Calculated properties

crystal, space group, system, method, volume per atom [A^3/atom], experiment
AgAlGeO4, "I-4, tetragonal", -2.4% biaxial strain in the (001) plane, CHGNet 0.3.0 (machine-learned potential), 14.7, -
Y3SiN, Cmcm, +1% biaxial strain in the (001) plane, GGA-PBEsol, 20.4, -
Mg6Pd2AlGa, "Pmm2, orthorhombic", -0.5% uniaxial strain along [010], GGA-PBEsol, 18.9, -
C8H9IN2O3, "P-1, triclinic", -, r2SCAN+D3(BJ), 11.1, -
C20H16Br2, "P-1, triclinic", -0.8% biaxial strain in the (001) plane, r2SCAN+rVV10, 10.1, "unstrained C20H16Br2 (P-1): volume = 10.60 Å³/atom (133 K, diffraction)"
zinc-blende CdSe, -, -, OFR2, 28.2, CdSe (P63mc): volume = 28.05 Å³/atom (diffraction)
La3Au2, R-3c, -, OFR2, 28.9, -
Ta6NbWC4N4, Fmm2, -, GGA-PBEsol, 10.8, -